1. LBO (B3LiO5) (Pna2_1): BLYP volume 9 Å^3/atom; vs expt.: volume 8.90 Å³/atom (293 K, diffraction)
2. zinc-blende AlAs (F-43m): r²SCANh isotropic modulus of rigidity 46.1 GPa, tensile modulus (isotropic) 115 GPa, orientation-averaged Poisson's ratio 0.252, elastic stiffness c11 120 GPa, elastic stiffness c12 56.7 GPa, elastic stiffness c13 56.7 GPa; vs expt.: shear modulus 42.4 GPa, Young's modulus 116 GPa, Poisson's ratio 0.3 (zincblende), C11 120.2 GPa, C12 57.5 GPa (zincblende)
3. BNi2 (I4/mcm): RPBE volume 9 Å^3/atom; vs expt.: volume 8.82 Å³/atom (diffraction)
4. orthorhombic GeS2 (Fdd2): rVV10 a-axis lattice constant 11.971 Å, lattice parameter b 22.841 Å, c-axis lattice parameter 6.819 Å; vs expt.: a = 11.66, b = 22.34, c = 6.86 Å (diffraction, on the paper's own axes)
5. tetragonal BaO4W: AM05 incompressibility 57 GPa; vs expt.: bulk modulus 57 GPa
6. UAl3 (Pm-3m): r²SCANh a-axis lattice constant 4.286 Å; vs expt.: a = 4.29 Å (cP4)
7. ClNa3O4W (P4/nmm), with r2SCAN cell and atomic positions: G₀W₀@r²SCAN calculated bandgap energy 7.7 eV
8. huebnerite MnO4W: DFT (r2SCAN) elastic stiffness c33 278 GPa, elastic stiffness c44 67.6 GPa, elastic stiffness c66 38.8 GPa